## trigonal Mn2Fe3Al4 (P-3m1), at 8 GPa
LDA results
average volume per atom: 10.9 Å³/atom

## hexagonal Ti6FeGa2 (P-62m)
r²SCAN results
average volume per atom: 15.8 Å³/atom

## MnFe2Al3 (Cmmm), at 8 GPa
PBEsol results
unit-cell edge length a: 3.969 Å
lattice parameter b: 11.98 Å
c: 2.872 Å
D_calc: 6.020 g/cc
mean nearest-neighbour distance: 2.428 Å
shortest Mn–neighbor distance in the first coordination shell: 2.450 Å

## Ti4Ru2NiAl9 (P4mm)
r²SCAN results
unit-cell edge length a: 3.902 Å
c: 15.50 Å
D_calc: 4.892 g/cc
mean nearest-neighbour distance: 2.676 Å

## rhombohedral TiCuB (R-3m)
LDA results
remark: doubtful: it includes the strain energy of another functional's geometry
formation energy per atom: -0.44 eV/atom

## orthorhombic Fe2PtPd3Ir2 (Pmmm)
MS-B86bl results
net magnetic moment μ: 1.05 μB/atom

## Ti2SC (P63/mmc)
PBEsol results
average volume per atom: 12.1 Å³/atom
lab value: volume 12.49 Å³/atom (diffraction)

## trigonal ordered Mg0.5Hg0.25Zn0.25S (P3m1)
SCAN+rVV10 results
average electron effective mass: 0.21 m₀